{"formula": "LiNiOS", "sg": "R3m, no. 160", "case": "at a pressure of 4 GPa", "xc": "DFT (PBEsol)", "cell length a [Å]": 3.009, "c-axis lattice parameter [Å]": 16.08, "ρ [g/cm3]": 4.493, "mean nearest-neighbor separation [Å]": 2.036, "distance from nickel to the closest atom in its first coordination shell [Å]": 2.057, "longest Ni–X distance (X = first-shell neighbor) [Å]": 2.173}
{"formula": "GeSi2", "sg": "Cm", "xc": "GFN1-xTB (tight binding)", "remark": "doubtful: the gap is so narrow that the bands may be inverted", "orientationally averaged effective hole mass (harmonic average) [m0]": 0.266}
{"formula": "Fe₂CoNi", "sg": "Amm2, no. 38", "xc": "MACE-MPA-0 (machine-learned potential)", "remark": "doubtful: it relaxed to a cell whose proportions differ from the given one's by over 8%", "min. optical phonon freq. at Γ (imag. as negative) [cm⁻¹]": 115.9}
{"formula": "Ti₂SiGe₃", "sg": "C2, no. 5", "xc": "DFT (PBE)", "atomic volume [Å³ per atom]": 16}
{"formula": "rock-salt HgTe", "sg": "Fm-3m", "xc": "optB88-vdW", "heat of formation [eV per atom]": -0.1, "measured": "HgTe (F-43m): formation enthalpy -7.6 kcal/mol (298 K)"}
{"formula": "In₂B₃P₅", "sg": "Fmm2, no. 42", "case": "at a pressure of 0.5 GPa", "xc": "rev-vdW-DF2", "atomic volume [Å³ per atom]": 19}
{"formula": "Ga₄TeSeS₂", "sg": "P3m1, no. 156", "xc": "GW (G₀W₀@PBE)", "calculated bandgap [eV]": 1.2}
{"formula": "GaSnAs2", "sg": "R-3m", "case": "at 7.5 GPa", "xc": "r2SCAN meta-GGA", "remark": "doubtful", "mean carrier speed at the Fermi energy [10⁵ m/s]": 10.50}
{"formula": "B2 LaMg", "sg": "Pm-3m", "case": "+0.5% biaxial strain in the (110) plane", "xc": "DFT (PBEsol)", "atomic volume [Å³ per atom]": 31, "measured": "unstrained LaMg (Pm-3m): volume 31.29 Å³/atom (diffraction)"}
{"formula": "aluminum diboride (AlB₂)", "sg": "P6/mmm, no. 191", "xc": "PET-OMAD-S (machine-learned potential)", "atomic volume [Å³ per atom]": 8}
{"formula": "LiCuIBr", "sg": "P3m1, no. 156", "xc": "r2SCAN meta-GGA", "B0 [GPa]": 28}
{"formula": "MnFe₂NiB₂", "sg": "Fmm2, no. 42", "xc": "PET-OMat-S (machine-learned potential)", "atomic volume [Å³ per atom]": 9}
{"formula": "YHg", "sg": "Pm-3m, no. 221", "case": "biaxial ε∥ = +1%, (001) plane", "xc": "r2SCAN meta-GGA", "ρ [g/cm3]": 9.361, "mean nearest-neighbor separation [Å]": 3.219, "distance from yttrium to the closest atom in its first coordination shell [Å]": 3.219, "longest Y–X distance (X = first-shell neighbor) [Å]": 3.219, "strain perpendicular to the (001) plane [%]": -1.124}
{"formula": "TiV3O6", "sg": "R3", "xc": "DFT (PBEsol)", "atomic volume [Å³ per atom]": 10}
{"formula": "diindium pentatelluride (In₂Te₅)", "sg": "I4/m, no. 87", "xc": "DFT-LDA", "remark": "without LO-TO splitting", "highest optical phonon frequency at Γ [cm⁻¹]": 192}
{"formula": "Sc2Ge2S5", "sg": "P-3m1", "xc": "DFT-LDA", "calculated bandgap [eV]": 0.7}